DFT-LDA gives a (11-20)-oriented Hf<sub>2</sub>CSi surface (P6<sub>3</sub>/mmc) (8.1 Å thick layer) a theoretical band-gap energy of 0.00 eV.

WC gives Hf<sub>2</sub>Pd<sub>3</sub>In (P-3m1) a theoretical band-gap energy of 0.00 eV.

hybrid DFT (HSE06) predicts that a (100)-oriented PtAg<sub>2</sub> surface (P2/m) (20.8 Å thick layer) has a theoretical band-gap energy of 0.00 eV.

DFT (r2SCAN) gives Y<sub>6</sub>P<sub>2</sub>SbAs<sub>3</sub> (Cm) a theoretical band-gap energy of 0.00 eV.

HSE12 predicts that the (11-20) surface of SrCa2Zn2Ga2 (R-3m) (11.2 Å film) has a theoretical band-gap energy of 0.00 eV.

DFT (PBEsol) predicts that a (0001)-oriented NbAu<sub>4</sub> surface (R-3m) (11.9 Å thick layer) has a theoretical band-gap energy of 0.00 eV.

When bulk Ca3N2 (α, anti-bixbyite, Ia-3) is measured, the band gap is 1.55 eV. DFT-LDA predicts that the (10-11) surface plane of calcium nitride (Ca<sub>3</sub>N<sub>2</sub>) (P-3m1) (14.8 Å thick layer) has a theoretical band-gap energy of 1.11 eV.

DFT (r2SCAN) gives a (10-10)-oriented ScPtNiGa surface (P6<sub>3</sub>mc) (10.8 Å thick layer) a theoretical band-gap energy of 0.00 eV.

DFT (r2SCAN) predicts that Ta<sub>2</sub>Pd<sub>3</sub> (I4/mmm) has a theoretical band-gap energy of 0.00 eV.

hybrid DFT (HSE06) predicts that WCoRh7 (Fmm2) has a theoretical band-gap energy of 0.00 eV.

HSEsol predicts that a (010)-oriented Ba<sub>2</sub>ThCu<sub>2</sub>Se<sub>5</sub> surface (C2/m) (4.2 Å thick layer) has a theoretical band-gap energy of 2.71 eV.

DFT (PBEsol) gives the (010) surface of SrAgVTe3 (P21/m) (4.2 Å film) a theoretical band-gap energy of 0.00 eV.

hybrid DFT (HSE06) gives a (010)-oriented Y<sub>2</sub>BiSbO<sub>8</sub> surface (Cmmm) (10.8 Å thick layer) a theoretical band-gap energy of 1.94 eV.

DFT (r2SCAN) predicts that the (11-20) surface of MgB (R-3m) (9.4 Å film) has a theoretical band-gap energy of 0.00 eV.

AM05 gives Ag<sub>2</sub>HfP<sub>2</sub> (C2/m) a theoretical band-gap energy of 0.00 eV.

DFT-LDA predicts that InSbS3 (Cm) has a theoretical band-gap energy of 0.58 eV.

HISS predicts that a (010) film of WSi<sub>2</sub>C<sub>3</sub> (film thickness ~14 Å, plane indexed on the ordered lattice, Sn replacing the outermost C atoms) has a theoretical band-gap energy of 0.00 eV.

AM05 predicts that Na<sub>2</sub>HgSnSe<sub>4</sub> (I-4) has a theoretical band-gap energy of 1.25 eV.

DFT-LDA gives SrMg<sub>2</sub>InGe (I4mm) a theoretical band-gap energy of 0.00 eV.

hybrid DFT (HSE06) predicts that a (11-20)-oriented Mg<sub>2</sub>Pb<sub>3</sub>S<sub>4</sub>Se surface (R-3m) (6.0 Å thick layer) has a theoretical band-gap energy of 0.78 eV.

WC gives YNiCu (Pmma) a theoretical band-gap energy of 0.00 eV.

HSE12s gives a (010)-oriented WPt<sub>5</sub> surface (Cmmm) (17.6 Å thick layer) a theoretical band-gap energy of 0.00 eV.

HSEsol gives the (100) surface of Ti2NbGe2 (P4/mbm) (6.8 Å film) a theoretical band-gap energy of 0.00 eV.

When bulk U2Pd2In (P4/mbm) is measured, the band gap is 0 eV (a metal, no gap). SOGGA predicts that a (100)-oriented U<sub>2</sub>Pd<sub>2</sub>In surface (P4/mbm) (7.5 Å thick layer) has a theoretical band-gap energy of 0.00 eV.